DFT results

TaNbWSi$_6$ in P2 by PET-OMat-S (machine-learned potential) -> volume 14.3 Å³ per atom
FeB-type TiSi in Pnma, +1.6% uniaxial strain along [010] by PET-OMat-S (machine-learned potential) -> volume 15.0 Å³ per atom
Sc4GaN5 in I4/mmm by PBE -> volume 11.2 Å³ per atom
GeSi4C4Sn in R3m by revPBE+D3(BJ) -> volume 12.8 Å³ per atom
InGa2AlSb4 in R3m, -1% biaxial strain in the (11-20) plane by PBE+D3 -> volume 31.0 Å³ per atom
Zr3W3Al2C4 in P3m1 by PBEsol -> volume 13.5 Å³ per atom
PtS2 in P-3m1 by LDA -> volume 16.5 Å³ per atom [observed: volume 18.26 Å³/atom (diffraction)]
MgCo$_4$S$_6$ in R-3 by PBEsol -> volume 13.4 Å³ per atom
B2 TiPt in Pm-3m by MEAM (force field) -> volume 16.1 Å³ per atom [observed: volume 16.26 Å³/atom (diffraction)]
TiCoNi$_2$Al$_2$ in Amm2, -0.8% uniaxial strain along [010] by PBEsol -> volume 12.2 Å³ per atom
BaCaSn$_2$O$_6$ in Pm by PBEsol -> volume 13.7 Å³ per atom
Pd (palladium) in Fd-3m by PBEsol -> volume 15.4 Å³ per atom [observed: Pd (Fm-3m): volume 14.75 Å³/atom (diffraction)]
CdSc$_2$O$_4$ in Fd-3m by PBEsol -> volume 12.9 Å³ per atom
Zr$_2$Al$_3$C$_4$ in P6$_3$/mmc, +1% biaxial strain in the (11-20) plane by PBE -> volume 12.3 Å³ per atom
K$_2$VAsO$_6$ in Fm-3m, at 9 GPa by PBE -> volume 10.6 Å³ per atom
CsCuVN2 in P-4m2 by PBEsol -> volume 16.7 Å³ per atom
PtNi3GeSi3 in Pm, -1.5% uniaxial strain along [001] by PBE -> volume 13.4 Å³ per atom
ordered Mg$_{0.5}$Zn$_{0.5}$O in Pmn2$_1$ by PBE -> volume 12.3 Å³ per atom
RuPtGeSi in P21, -1.5% biaxial strain in the (010) plane by PBE -> volume 14.2 Å³ per atom
Ga3PAsSb in Cm by PBE -> volume 24.6 Å³ per atom
Al2AsP in P3m1 by LDA -> volume 21.1 Å³ per atom
ordered Mg$_{0.5}$Cd$_{0.5}$Te in I-42d by PET-OMAD-S+D3(BJ) (machine-learned potential) -> volume 32.5 Å³ per atom
Si$_2$CGe in P3m1, -1.2% uniaxial strain along [0001] by GFN1-xTB (tight binding) -> volume 16.5 Å³ per atom
In5PAs4 in I-4, -3% uniaxial strain along [100] by PBE+D3(BJ) -> volume 27.7 Å³ per atom